DFT results

Na2ScInBr6 in C2/m; r²SCAN+rVV10; computed band gap 1.4 eV
tetragonal Ba2NF in I4_1/amd; hybrid DFT (HSE06); computed band gap 1.2 eV
NaLiCoS2 in P3m1; hybrid DFT (HSE06); computed band gap 2.8 eV
TlAgS in Cmcm; r²SCAN+rVV10; computed band gap 1.1 eV
BaSrZnWO6 in F-43m; DD-r²SCANH with spin-orbit coupling; computed band gap 5.2 eV [measured: BaSrZnWO6 (Fm-3m): band gap = 3.5 eV (powder, 295 K, diffuse reflectance)]
trigonal KTlSeO3 in P-3; hybrid DFT (HSE06); computed band gap 3.5 eV
BaMg2Ag in Cmcm; DFT (PBE); computed band gap 0.0 eV
cubic SnBr2 (stannous bromide) in Fm-3m, start: r²SCAN; GW (G₀W₀@r²SCAN); computed band gap 3.5 eV [measured: SnBr2 (Pnma): band gap = 3.4 eV (powder, 300 K, diffuse reflectance)]
monoclinic SnRu2Se2I4 in C2/m; hybrid DFT (HSE06); computed band gap 0.7 eV
tetragonal Sr2GaTaO6 (strontium gallium tantalate) in I4/m, start: r²SCAN; GW (G₀W₀@r²SCAN); computed band gap 6.3 eV
NaFeO2 in P21/c; r²SCAN+U; computed band gap 3.5 eV
orthorhombic rubidium silver fluoride RbAg2F5 in Cmmm; DFT (r2SCAN); computed band gap 0.6 eV
ScIr2Si2 in Pbcm; DFT (r2SCAN); computed band gap 0.0 eV
Y2GeCl2 in R-3m; hybrid DFT (HSE06); computed band gap 0.5 eV
triclinic cesium cobalt chloride CsCoCl4 in P-1; r²SCAN+rVV10; computed band gap 1.7 eV
rhombohedral InF3 (indium(III) fluoride) in R-3c; hybrid DFT (HSE06); computed band gap 6.5 eV [measured: band gap = 8.2 eV]
tetragonal lithium magnesium titanium oxide Li2MgTiO4 in I-4m2; GW (G₀W₀@HSE06); computed band gap 4.5 eV
YCuTe2 in P3m1; r²SCANh; computed band gap 1.3 eV [measured: YCuTe2 (low-temperature trigonal, P-3m1): band gap = 0.6 eV (ceramic)]
orthorhombic sodium silver tin selenide NaAgSnSe2 in Pmn2_1; HSEsol; computed band gap 0.4 eV
KLi6TaO6 in R-3m; DFT (r2SCAN); computed band gap 5.0 eV
Sr2CrCl6 in C2/m; r²SCAN+rVV10; computed band gap 2.0 eV
tetragonal sodium aluminum phosphide NaAlP2 in I-4m2; r²SCANh; computed band gap 0.1 eV
1T-ferrous iodide; r²SCAN+rVV10; computed band gap 0.4 eV
monoclinic nickel niobium selenide Ni2NbSe3 in P2_1/m; hybrid DFT (HSE06); computed band gap 0.0 eV